tetragonal MgZr2In in I4/mmm, (100) slab, 10.9-Å-thick slab
functional: HSE06
density of states within about 0.2 eV of the Fermi energy: 0.856 states/eV per atom

Y3Pd8Cu in Cm
functional: r²SCAN
unit cell dimension a: 9.246 Å
unit-cell parameter b: 5.338 Å
c: 9.274 Å

tetragonal CsNaPo in P4/nmm, (100) slab, 5.4-Å-thick slab
functional: LDA
ionization potential (IP): 3.0 eV

trigonal SrBeAsH in P3m1, point defect V_As[0], 36-site supercell, all Δμ = 0 relative to the elemental phases
functional: HSE06
remark: doubtful: it includes the strain energy of another functional's geometry
ΔEf: 4.8 eV

Nb2IrAl3 in P63/mmc, (10-10) surface, 4.5 Å film
functional: HSE06
theoretical energy band gap: 0.0 eV

Pd2AuBi, slab cut parallel to the (110) plane, thickness ≈ 9 Å, Ag substituted for the outermost Au
functional: HSE06
remark: doubtful
density of states within about 0.2 eV of the Fermi energy: 0.361 states/eV per atom

Mg2ZnTe3 in Cc, (010) surface, 6.7 Å film
functional: HSEsol
E_vac − E_CBM: 3.4 eV

rhombohedral Ir3Pt in R-3m, (11-20) slab, 4.1-Å-thick slab
functional: HSE06
density of states within about 0.2 eV of the Fermi energy: 0.919 states/eV per atom

orthorhombic ordered In0.5Ga0.5Se in Pmma
functional: rVV10
theoretical HOMO-LUMO gap: 0.109 eV

tetragonal CoB (cobalt monoboride) in I41/amd, point defect Mn_Co, 1/16 substitution
functional: r²SCAN
remark: doubtful: it includes the strain energy of another functional's geometry
ΔE_sub: -0.3 eV

θ-TaN in P-6m2, Rh substituting for Ta, 1 in 18
functional: HISS
density of states within about 0.4 eV of the Fermi energy: 0.040 states/eV per atom

trigonal Ta4Nb2C3 in P3m1, point defect N_C (site 1 of 3), 1/12 substitution
functional: HSE06
density of states within about 0.4 eV of the Fermi energy: 0.244 states/eV per atom

cubic ScMnNi4 in F-43m, point defect Cu_Ni, 1/16 substitution
functional: HSE06
ΔE_sub: 0.4 eV

orthorhombic La2CoO4, point defect P_O (6-fold site), 1/16 substitution
functional: GGA-PBEsol
remark: doubtful: two programs disagree under PBEsol
ΔE_sub: 5.5 eV

TaRh3 in R-3m
functional: SOGGA
volume per atom: 14 A^3/atom
experimental value: TaRh3 (Pm-3m): volume 14.38 Å³/atom (diffraction)

monoclinic MgAlGaO4 in Cm
functional: r²SCAN
ΔEf: -2.8 eV atom⁻¹

hexagonal BaCuSi in P-6m2, (11-20) slab, 6.2-Å-thick slab
functional: HSE06
density of states within about 0.2 eV of the Fermi energy: 0.378 states/eV per atom

orthorhombic Sn4As3S in Cmmm, point defect Fe_Sn (next to 5 As and 1 S), 1/16 substitution
functional: HSE06
cell spin magnetic moment: 3.213 μ_B
maximum local spin moment: 3.395 μ_B

orthorhombic Sc4As3Te in Cmmm, point defect S_Te, 1/4 substitution
functional: rev-vdW-DF2
remark: doubtful: it includes the strain energy of another functional's geometry
ΔE_sub: -1.5 eV

monoclinic Zr4BN2 in P21/m, point defect P_N, 1/8 substitution
functional: GGA-PBEsol
remark: doubtful: it relaxed to a cell whose proportions differ from the given one's by over 8%
ΔE_sub: 2.2 eV

orthorhombic Pd3Cu5 in Cmmm, point defect V_Pd[0] (next to 10 Cu and 2 Pd), Cu-rich case, periodic cell with 32 atoms
functional: r2SCAN+D3(BJ)
remark: doubtful: it includes the strain energy of another functional's geometry
ΔEf: 1.6 eV

orthorhombic MgInBr3 in Pnma, point defect Te_Br (1-fold site), 8.33% Te substitution
functional: LDA
theoretical HOMO-LUMO gap: 0.000 eV

YIn6, slab cut parallel to the (100) plane, thickness ≈ 10 Å, Sn substituted for the outermost In
functional: r²SCAN
WF: 4.3 eV

tetragonal Sn2TiO4 in P42/mbc, point defect Fe_Ti, 1/4 substitution
functional: r²SCAN
unit cell dimension a: 8.446 Å
c: 5.963 Å
doped-site bond distance d_avg, averaged over the 6 nearest neighbours: 2.035 Å
volume change per atom: -1.375 %

rhombohedral Mo4C3 in R3m, point defect V_Mo[0] (site 2 of 4), Mo-rich case, periodic cell with 28 atoms
functional: PET-OMAD-S (machine-learned potential)
ΔEf: 2.5 eV

Sc4InBiO in P21/m, Mo substituting for Sc (site 1 of 3), 1 in 16
functional: r²SCAN
remark: doubtful: the cells may be in different spin or electronic states, so their differences needn't come from the stated change
ΔE_sub: 2.7 eV

TiVMo6 in P4/mmm, Zr substituting for V, 1 in 4
functional: LDA (VWN)
density of states within about 0.4 eV of the Fermi energy: 0.695 states/eV per atom

tetragonal MoPt5Cu4 in P4/mmm, (110) slab, 3.9-Å-thick slab
functional: HSE06
density of states within about 0.2 eV of the Fermi energy: 0.661 states/eV per atom

La2Zn4Al3Si in C222, Au substituting for Zn (site 2 of 3), 1 in 12
functional: MACE-MPA-0 (machine-learned potential)
ΔE_sub: -0.8 eV

monoclinic CuBi3O6 in P2/m
functional: GGA-PBEsol
lowest optical-branch frequency at the BZ center (negative for an imaginary mode): 54.25 1/cm

rhombohedral Mo7Cr in R-3m, point defect V_Mo[0] (site 1 of 3), periodic cell with 32 atoms
functional: HSE06
density of states within about 0.4 eV of the Fermi energy: 0.470 states/eV per atom

Cu2HgSiSeTe3 in Cm
functional: LDA
theoretical HOMO-LUMO gap: 0.000 eV